Calculated properties

compound, symmetry, system, theory, average volume per atom [Å^3/atom], measured
W3MoSe8, P-6m2, -, rev-vdW-DF2, 20.6, -
WMoN2, P63/mmc, -, PBEsol, 9.9, -
layered perovskite Sr2MoO4, I4/mmm, at 4 GPa, PET-OMAD-S (machine-learned potential), 13.4, -
Li2TaNbS6, P4/m, at 6 GPa, PET-OMat-S (machine-learned potential), 18.5, -
SnSi3C2Ge2, P3m1, -, PBE, 16.1, -
Cs2ZnS2, Ibam, ε_biax = +3% in the (001) plane, SevenNet-l3i5 (machine-learned potential), 35.1, -
Sr2SnZrO6, Fm-3m, -, PBE, 14.2, -
niobium pentoxide (Nb2O5), I4/mmm, -, CHGNet 0.3.0 (machine-learned potential), 19.6, Nb2O5 (C2/c): volume 11.91 Å³/atom (diffraction)